DFT results

Crystal & Symmetry & Functional & Remark & Result & lab value \\
\hline
zinc-blende InAs & F-43m & revPBE+D3 & - & longitudinal speed of sound 3.99 km/s; transverse speed of sound 2.12 km/s; Debye temperature 230 K & longitudinal speed of sound 4.2 km/s, transverse speed of sound 2.35 km/s, Debye temperature 262 K \\
triclinic ZnMoO₄ & - & B3LYP & of the electrons alone, at long wavelengths & refractive index 1.79; birefringence 0.0693 & - \\
pyrite-type NiSe₂ & - & PBE0 & - & computed band gap 2.44 eV & - \\
rock salt SrTe & #225 & vdW-DF2 & - & volume 40.1 Å³ per atom & - \\
rhodochrosite (MnCO₃) & - & PBE+D3 & D3 may have made this false & bulk modulus 105 GPa & bulk modulus 108 GPa (compression equation of state) \\
CuB₂O₄ & #122 & r2SCAN+U, with HSE06's ε∞ & - & static dielectric constant 5.9 & static permittivity 5.3 (tetragonal, ceramic, 293 K, terahertz time domain spectroscopy) \\
Ba8Sn4S15 & Pca21 & RPBE & - & computed least direct gap 2.15 eV & band gap 2.31 eV (orthorhombic) \\
CdI2-type CoBr₂ & - & LAK & - & spin moment of Co 2.63 μB & ordered moment 2.86 μB (for Co, 4.2 K) \\